Task: estimate the PET-OMat-S+D3(BJ) (machine-learned potential) result for S2SeY2 in P-3m1 (remark: without LO-TO splitting).
Answer: ω_max(Γ) 305 1/cm

Q: What does PET-OMAD-S (machine-learned potential) give for Br5Cl5Cs2Sn4 in Cm (+1.2% uniaxial strain along [100])?
A: The mean atomic volume is 31.5 Å3/atom.

Task: estimate the DFT-PBEsol result for indium(I) oxide in Pn-3m (remark: doubtful).
Answer: c11 74.05 GPa and c12 48.49 GPa

Task: estimate the DFT-r2SCAN result for GeIr2Si in Pmn2_1 (-1% uniaxial strain along [100]).
Answer: N(E) within ~0.2 eV of E_F 0.417 states/eV per atom

Q: What does HSE06@PBE give for GaInO6Y2 in P-6m2 (at 1.5 GPa)?
A: The theoretical lowest direct bandgap is 4.026 eV.

Q: What does PBE+D3(BJ)+SOC give for AuCu in Pm-3m?
A: The N(E) within ~0.2 eV of E_F is 0.295 states/eV per atom and the mean carrier speed at the Fermi energy is 11.74 10⁵ m/s.

Task: estimate the DFT-PBE result for a two-dimensional crystal of MoNbS4 (-1% biaxial strain in its plane).
Answer: work function φ 5.98 eV

Q: What does CHGNet 0.3.0 (machine-learned potential) give for Hf2N5Ti3 in Immm (-0.8% biaxial strain in the (001) plane)?
A: The strain energy E_s is 0.920 meV atom⁻¹ and the mean in-plane stress (negative in compression) is -1.889 GPa.

Q: What does PET-MAD-S 1.6 (machine-learned potential) give for Br2ClTl3 in P-6m2 (+1.2% biaxial strain in the (0001) plane) (remark: without LO-TO splitting)?
A: The ω_max(Γ) is 135 1/cm.

Q: What does DFT-PBE give for fcc palladium?
A: The N(E) within ~0.2 eV of E_F is 2.240 states/eV per atom and the mean carrier speed at the Fermi energy is 2.810 10⁵ m/s.

Q: What does PET-MAD-S 1.6+D3(BJ) (machine-learned potential) give for SSb2Te2 in P3m1 (-1.2% biaxial strain in the (0001) plane)?
A: The strain energy E_s is 1.982 meV atom⁻¹ and the mean in-plane stress (negative in compression) is -0.921 GPa.

Task: estimate the HSE06@PBE result for CaO2 in I4/mmm.
Answer: theoretical lowest direct bandgap 5.344 eV

Task: estimate the DFT-r2SCAN result for Ti3AlC2 in P63/mmc.
Answer: N(E) within ~0.4 eV of E_F 0.298 states/eV per atom

Q: What does PET-OMat-S (machine-learned potential) give for PtNi3AuZn3 in P-4m2 (+0.8% biaxial strain in the (100) plane)?
A: The mean atomic volume is 13.4 Å3/atom.

Q: What does PET-MAD-S 1.6 (machine-learned potential) give for Br6Cs5Rb in P2/m?
A: The formation enthalpy is -2.12 eV per atom.

Q: What does HSE06@PBE give for 2H-molybdenum(IV) telluride (+1.5% biaxial strain in the (0001) plane)?
A: The theoretical band gap is 0.99 eV.
Measurements on unstrained MoTe2 (2H, P63/mmc) find a band gap of 1.0 eV (bulk, indirect).

Task: estimate the SevenNet-l3i5 (machine-learned potential) result for GeMoSi7W3 in Cm (+1.2% biaxial strain in the (001) plane).
Answer: mean atomic volume 14.1 Å3/atom

Task: estimate the DFT-PBEsol result for a sheet of HfSe2 (on the lattice of NbSe2).
Answer: N(E) within ~0.2 eV of E_F 0.272 states/eV per atom

Q: What does DFT-r2SCAN give for Heusler InMgNi2 (-0.75% biaxial strain in the (001) plane)?
A: The D(E_F) is 0.591 states/eV per atom and the mean carrier speed at the Fermi energy is 5.951 10⁵ m/s.

Q: What does DFT-PBE give for lithium sulphate in Fddd?
A: The electron band mass is 0.63 mₑ.

Task: estimate the DFT-r2SCAN result for zirconium oxide in P4_2/nmc (at 6 GPa).
Answer: theoretical lowest direct bandgap 4.746 eV
Experimentally, ZrO2 (tetragonal, P42/nmc) has a smallest direct gap of 5.87 eV (film, nanostructure, 5 nm layers in Al2O3 nanolaminate, Al2O3 absorption subtracted, optical transmission and reflection).

Task: estimate the DFT (LDA) result for Ge4Ni2PdRu in Pm (remark: doubtful: it includes the strain energy of another functional's geometry).
Answer: formation enthalpy -0.37 eV per atom

Task: estimate the DFT-PBE result for B2Co3Sc in P6/mmm (+1.5% biaxial strain in the (11-20) plane, other dimensions held).
Answer: mean distance to the closest neighbouring atom 2.196 Å, shortest Co–X distance (X in the first shell) 2.067 Å and maximum distance from Co to its first-shell neighbors 2.074 Å

Task: estimate the DFT-PBEsol result for AuCo2FeNi4 in Pmm2 (+1% biaxial strain in the (100) plane).
Answer: maximum distance from Ni to its first-shell neighbors 2.656 Å and strain component in the direction normal to (100) -1.194 %

Q: What does DFT-PBEsol give for AlGaN5Sc3 in Cm?
A: The electron band mass is 0.37 mₑ.

Q: What does DFT (LDA) give for MoO12W3 in P4mm (+2% biaxial strain in the (001) plane, other dimensions held)?
A: The theoretical band gap is 0.00 eV.

Q: What does DFT-PBEsol give for gamma-tungstic oxide?
A: The a is 7.618 Å, the lattice parameter b is 7.501 Å, the cell parameter along the c axis is 7.699 Å, the crystal density is 7.001 g/cm^3, the mean distance to the closest neighbouring atom is 1.809 Å and the conventional unit cell angle β is 90.37 degrees.
Experiment gives it a = 7.297, b = 7.528, c = 7.68 Å (monoclinic, powder, P21/n setting, XRD Rietveld refinement, on the paper's own axes) and a density of 7.16 g/cm³ (specific gravity).

Q: What does PET-OMAD-S (machine-learned potential) give for HfTi3C2N2 in Pmm2?
A: The lowest zone-center optical phonon frequency (negative if imaginary) is 164.6 1/cm.

Task: estimate the DFT-PBEsol result for NbO5Ta in P2_1/m (at 4 GPa).
Answer: a 3.879 Å, lattice parameter b 3.805 Å, cell parameter along the c axis 12.86 Å, crystal density 6.193 g/cm^3, mean distance to the closest neighbouring atom 1.877 Å and shortest Nb–X distance (X in the first shell) 1.795 Å

Task: estimate the SevenNet-l3i5 (machine-learned potential) result for In2STe in Fmmm (+2% biaxial strain in the (010) plane).
Answer: strain energy E_s 2.903 meV atom⁻¹ and mean in-plane stress (negative in compression) 0.736 GPa

Q: What does DFT-PBE give for Bi2Mn2O3Se2 in I4/mmm (+1% uniaxial strain along [100]) (remark: not the ground state)?
A: The magnetic moment is 1.00 μB per atom.

Task: estimate the DFT-PBEsol result for rutile niobium(IV) oxide.
Answer: N(E) within ~0.2 eV of E_F 0.495 states/eV per atom